Simulation summary

## WVTe4 (space group Amm2, orthorhombic)
rVV10 results
V/N: 26.7 Å3/atom

## Ga5N2Sb3 (space group R3m, rhombohedral)
HSE06 results
electronic density of states near the Fermi level (within about 0.2 eV): 0.142 states/eV per atom

## ordered Hg0.5Cd0.5Se (space group R3m, rhombohedral)
rev-vdW-DF2 results
lowest zone-center optical phonon frequency (negative if imaginary): 13.03 1/cm

## RbMgSb (space group P4/nmm, tetragonal)
PBEsol results
remark: doubtful
static dielectric constant ε0: 12.5

## Ni8Ga (space group I4/mmm, tetragonal)
SevenNet-l3i5 (machine-learned potential) results
lowest zone-center optical phonon frequency (negative if imaginary): 141.2 1/cm

## TiPdSi (space group P-6m2, hexagonal)
PBEsol results
directionally averaged resistivity–mean free path product: 15.58 10⁻¹⁶ Ω m²
basal-plane resistivity scaling figure of merit (ρ0λ): 28.80 10⁻¹⁶ Ω m²
(ρλ)_c: 8.125 10⁻¹⁶ Ω m²
Poisson's ratio (Hill): 0.319
isotropic aggregate VP: 6.242 km/s
speed of sound (shear waves, polycrystal): 3.220 km/s

## Ba2PdH4 (space group I4/mmm, tetragonal)
PET-MAD-S 1.6 (machine-learned potential) results
C44: 3.09 GPa
Poisson's ratio (Hill): 0.341
isotropic aggregate VP: 2.934 km/s
speed of sound (shear waves, polycrystal): 1.443 km/s
elastic-constant Debye temperature TD: 185.5 K

## RuCuTi2 (space group Fm-3m, cubic), on the lattice of RuCuAl2
SCAN results
electronic density of states near the Fermi level (within about 0.2 eV): 0.642 states/eV per atom
average electron speed at the Fermi level: 3.806 10⁵ m/s

## RuCo2Ni2 (space group R-3m, rhombohedral), +0.8% biaxial strain in the (0001) plane
SCAN+rVV10 results
net spin moment: 0.99 μ_B/atom

## TiHfSSe3 (space group P3m1), at 1 GPa
PBEsol results
electronic density of states near the Fermi level (within about 0.2 eV): 0.176 states/eV per atom

## Ca4O4Br3Cl (space group Cm)
HSE06+D3(BJ) results
direction-averaged hole mass mh (harmonic mean): 1.132 m_0
maximum zone-centre vibrational frequency of the computational cell: 960.2 1/cm
CaOCl–CaOBr mixing energy (C2/m endmembers as reference): 1.044 meV/atom

## Zr2N (space group I41/amd, tetragonal), +1.5% biaxial strain in the (001) plane
r2SCAN results
length of lattice vector a: 4.590 Å
c-axis length: 9.524 Å
theoretical density: 6.502 g/cm^3
average nearest-neighbor distance: 2.223 Å
shortest N nearest-neighbour distance: 2.223 Å
distance from N to its farthest first-shell neighbor: 2.301 Å

## Si5C3Ge2 (space group I-4m2, tetragonal), -1.6% biaxial strain in the (001) plane
PBEsol results
electronic density of states near the Fermi level (within about 0.2 eV): 0.206 states/eV per atom
average of the two in-plane principal stresses (tension taken as positive): -3.844 GPa

## LuY2Cu (space group P4/mmm, tetragonal)
PBEsol results
calculated bandgap: 0.00 eV

## ZrTiGe (space group I4/mmm, tetragonal)
optB88-vdW results
electronic density of states near the Fermi level (within about 0.4 eV): 0.994 states/eV per atom

## HfVSnS6 (space group R3, rhombohedral)
rVV10 results
lowest zone-center optical phonon frequency (negative if imaginary): 54.18 1/cm

## Sc3Hf2ZrIr6 (space group C2/m)
r2SCAN+SOC results
electronic density of states near the Fermi level (within about 0.4 eV): 0.497 states/eV per atom

## Ba2Sb2O2Te3 (space group C2/m)
LDA results
direction-averaged hole mass mh (harmonic mean): 0.246 m_0

## ordered Hf1.5Ti0.5Pd (space group P4mm, tetragonal), -1.6% biaxial strain in the (001) plane
HSE06 results
electronic density of states near the Fermi level (within about 0.2 eV): 0.516 states/eV per atom
strain energy per atom: 2.798 meV/atom
average of the two in-plane principal stresses (tension taken as positive): -2.165 GPa

## ordered Rb0.5Na0.5ScS2 (space group P-6m2, hexagonal)
PBEsol results
compression modulus: 54 GPa

## MgPd5Te (space group P4/mmm, tetragonal)
vdW-DF-cx results
remark: doubtful: it includes the strain energy of another functional's geometry
E_f: -0.37 eV atom⁻¹

## SiSe2 (space group Ibam, orthorhombic), at 4 GPa
rVV10 results
V/N: 24.1 Å3/atom
observed: SiSe2 (Ibam) at ambient pressure: volume = 28.25 Å³/atom (diffraction)

## ordered Al0.25In0.5Ga0.25P0.25Sb0.75 (space group Pm, monoclinic)
rev-vdW-DF2 results
remark: doubtful: it includes the strain energy of another functional's geometry
E_f: -0.08 eV atom⁻¹

## Pd5Hg (space group Cmmm, orthorhombic)
PET-OMat-S (machine-learned potential) results
lowest zone-center optical phonon frequency (negative if imaginary): 93.54 1/cm